Simulation summary

[AMSET without the carriers' screening of phonons (r²SCAN's bands fitted to HSE06's, with spin-orbit coupling)] tetragonal HgBeTe2 (No. 122): μ_h (AMSET, 300 K) = 53 cm²/(V s), AMSET power factor S²σ at optimal hole doping at 300 K = 7.2 μW/(cm K²), AMSET thermopower at 300 K for 10¹⁹ cm⁻³ hole doping = 261 μV K⁻¹, dimensionless figure of merit at 300 K, optimized over hole concentration, for an assumed phonon thermal conductivity = 0.18, AMSET hole mobility along the second-best axis at 300 K = 51 cm²/(V s), Fröhlich scattering rate for holes in the pristine material at 300 K = 71.8 per ps
[r²SCAN+rVV10] rhombohedral Bi3GeSe6 (No. 146), (11-23) facet (remark: perhaps lowered by a distortion): surface energy γ = 0.30 J m⁻²
[HSE06] CdZn3S4 (P-43m): calculated VBM–CBM gap = 2.95 eV [observed: Cd0.25Zn0.75S (alloy, P63mc): band gap = 3.2 eV (film, optical absorption)]
[r²SCAN+rVV10] hexagonal Nb4GaC3 (No. 194): average volume per atom = 12.8 Å³ per atom
[r²SCAN] tetragonal YIr3P (No. 107): formation energy from the elements = -0.88 eV per atom
[HSE06] rhombohedral MgGa2S4 (No. 166): calculated lowest direct bandgap = 2.29 eV, calculated fundamental gap including spin–orbit effects = 2.25 eV
[r²SCAN+rVV10] tetragonal Cs2Ag2HfS4 (No. 132): ρ = 5.13 g/cm³, signed distance to the hull of all other phases (positive above) = -3 meV/atom, cohesive energy (E_coh) = 4.22 eV per atom
[r²SCAN] rhombohedral Tl2Nb3Se6 (No. 155): bulk modulus K = 54 GPa
[r²SCAN+rVV10] InSnTe3 (R-3): net spin moment = 0.00 μB/atom
[r²SCAN, with independent particles] tetragonal V2Al (No. 139): thin-film extinction coefficient (k) at λ = 248 nm = 2.55, refractive index n of the film at 248 nm = 1.55
[a photodiode's simulation (drift-diffusion, with HSE06's gap and carriers and r²SCAN's spectrum)] tetragonal AgZn2InTe4 (No. 121): bandwidth (BW) as a photodiode = 10.17 GHz, bandwidth-efficiency product = 5.77 GHz, saturation photocurrent per unit area = 1657.3 A/cm², quantum efficiency η at λ = 980 nm = 57 %
[r²SCAN+rVV10] orthorhombic CdSeO4 (No. 31): G-modulus = 26 GPa, Young's modulus = 69 GPa
[r²SCAN, of the electrons alone, at long wavelengths] monoclinic ordered Mg0.4Cd0.2Zn0.4Te (No. 5): n_max − n_min = 0.016, RI = 2.538
[r²SCAN] orthorhombic MnFe2Ge3 (No. 65): G-modulus = 72 GPa, Young's modulus = 176 GPa
[r²SCAN] tetragonal CuGaI4 (No. 82): average volume per atom = 37.9 Å³ per atom [observed: volume = 35.91 Å³/atom (diffraction)]
[r²SCANh] orthorhombic MgHg2Te3 (No. 44): calculated VBM–CBM gap = 1.05 eV
[r²SCAN+rVV10] tetragonal Ho5Pt2Bi (No. 140) (remark: 4f moments left out): net spin moment = 0.00 μB/atom
[r²SCAN with the coupling to phonons] tetragonal TiZn2Al (No. 123): electronic heat capacity coefficient calculated with r2SCAN, after any correction for spin-orbit interaction = 3.89 mJ/(mol K²)
[r²SCAN+U] monoclinic Sr2MnMoO6 (No. 14), (010) facet: E_vac − E_VBM = 4.83 eV
[r²SCAN] InHf3N2 (P63/mmc): √⟨v_F²⟩ = 3.61 10⁵ m/s, Drude plasma frequency for E ∥ a = 3.05 eV, ω_p (E ∥ b) = 3.05 eV, c-axis plasma frequency = 2.77 eV
[HSE06] monoclinic AgCd2GaS4 (No. 8): formation energy from the elements = -0.65 eV per atom
[r²SCAN] B1 CaO: ρ = 3.38 g/cm³, signed distance to the hull of all other phases (positive above) = -965 meV/atom, cohesive energy (E_coh) = 5.68 eV per atom [observed: density = 3.34 g/cm³ (cubic, 298 K), cohesive energy = 1062 kJ/mol (standard enthalpy of atomization)]
[full matrix elements in PBEsol, on HSE06's bands] CaAs2O6 (P-31m): electron mobility calculated with full electron–phonon matrix elements = 86 cm²/(V s)
[PBEsol+DMFT at 600 K with no U on the anions] trigonal BaCoTeO6 (No. 149) (remark: as a metal, which may be false): light transmittance τ_v (metal film, thickness 10 nm, DMFT) = 73 %, DMFT optical conductivity integrated up to 0.5 eV, normalized to the band-structure value = 19 %, DMFT solar absorptance of a flat metal surface = 80 %, α(633 nm) from DMFT = 11.2 per μm, DMFT reflectance at 633 nm = 19 %, paramagnetic band gap in the DMFT optical calculation = 0.0 eV